Computed values

PBE gives a (010)-oriented monoclinic Ge2Sb2Te5 surface (Cm) (9.2 Å film) a theoretical E_gap of 0.00 eV. In experiments on bulk Ge2Sb2Te5 (hexagonal, P-3m1), the optical gap is 0.5 eV.
mBJ gives monoclinic Al10GaInN12 (C2/m) a theoretical E_gap of 4.65 eV.
LDA gives a (10-10)-oriented hexagonal LaNiZn surface (P-62m) (18.9 Å film) a theoretical E_gap of 0.00 eV.
HSE06@PBE gives a (010)-oriented monoclinic AlAs6Ga4In surface (Cm) (18.2 Å film) a theoretical E_gap of 1.40 eV.
r2SCAN gives orthorhombic ordered Al0.5Ga0.5Sb (C222) a theoretical E_gap of 0.00 eV.
PBEsol gives the (111) surface of In (Im-3m) (18.7 Å film) a theoretical E_gap of 0.00 eV. In the lab, bulk In (I4/mmm) shows a band gap of 0 eV (a metal, no gap).
r2SCAN+D4 gives a sheet of BeCl2 (P-3m1) (3 layers) a theoretical E_gap of 6.53 eV.
r2SCAN predicts that half-Heusler BiGdPt has a theoretical E_gap of 0.00 eV.
PBE predicts that a (0001)-oriented surface of low quartz (O2Si) (7.3 Å film) has a theoretical E_gap of 3.83 eV. Experimentally, bulk O2Si (α-quartz, P3121) has a band gap of 8.9 eV.
PBEsol predicts that a (001)-oriented cubic Na3PS4 surface (I-43m) (6.9 Å film) has a theoretical E_gap of 2.66 eV. Measurements on bulk Na3PS4 (P-421c) find a band gap of 4.05 eV (powder, UV-vis diffuse reflectance).
PBE predicts that a (001)-oriented monoclinic Fe3Ni2 surface (C2/m) (11.0 Å film) has a theoretical E_gap of 0.00 eV.
r2SCAN+SOC gives TiWC2 (R-3m) a theoretical E_gap of 0.00 eV.
PBEsol predicts that a (010)-oriented orthorhombic Mo2NbTi surface (Imm2) (6.7 Å film) has a theoretical E_gap of 0.00 eV.
PBEsol+D3(BJ) predicts that a (010)-oriented orthorhombic ordered Ge0.5Si0.5O2 surface (Cmmm) (12.3 Å film) has a theoretical E_gap of 2.26 eV.
PBE0@PBE predicts that orthorhombic Ge3Si2Sn (Imm2) has a theoretical E_gap of 1.47 eV.
PBE predicts that a (11-20)-oriented trigonal ordered Ga0.5Al0.5BN2 surface (P3m1) (4.3 Å film) has a theoretical E_gap of 1.52 eV.